DFT results

crystal; space group; system; functional; result; measured
K2NiF4-type ZrBa2O4; -; -; HSE06; V/N 16.8 A^3/atom; volume 17.16 Å³/atom (diffraction)
Mg2AgAuS4; Cmmm; -; MACE-MPA-0 (machine-learned potential); V/N 20.9 A^3/atom; -
Fe2YLaCGe2; Cm; +1% uniaxial deformation along [100]; PET-OMat-S (machine-learned potential); "E_strained − E_unstrained 1.026 meV/atom; axial stress under uniaxial loading (tensile positive) 1.901 GPa"; -
Ba2Lu2O5 (barium lutetium oxide); Ima2; -; PBEsol; electron band mass 0.47 m_e; -
Pt3PdNi4; Pmm2; -; r2SCAN; V/N 13.1 A^3/atom; -
Sc-In compound Sc5In3; P63/mcm; -; PBEsol; calculated electronic band gap 0.00 eV; -
Al2SSe2; I41md; -; r2SCAN; electron band mass 0.41 m_e; -
NaCl-type NpP; -; -; r2SCAN; "electronic DOS in a window of about ±0.2 eV centered on the Fermi energy 1.213 states/eV per atom; ⟨vF⟩ 1.488 10⁵ m/s; spin polarization P close to the Fermi level 80.95 %; maximum spin magnetic moment on a single atom 3.409 μB"; ordered moment 1.8 μB (NaCl type, for Np, smaller of two moments in 3+3- structure)
TiSiC2; Pmc21; -; r2SCAN50; calculated electronic band gap 3.91 eV; -
Ta-Mo-Ir compound TaMoIr6; P-6m2; -; MACE-MPA-0 (machine-learned potential); V/N 14.8 A^3/atom; -
BaCaTi2O6; Pmm2; -2.4% biaxial strain in the (100) plane; HSE06; "cell parameter a 3.941 Å; unit-cell edge length b 5.437 Å; length of lattice vector c 5.496 Å; mass density 5.204 g cm⁻³; mean nearest-neighbour distance 2.032 Å; shortest Ca–X distance (X in the first shell) 2.482 Å"; -
ordered Mo0.75W0.25Se2; Pm; -; r2SCAN+D3(BJ); total energy with respect to the R3m-ordered phase 0.540 meV/atom; -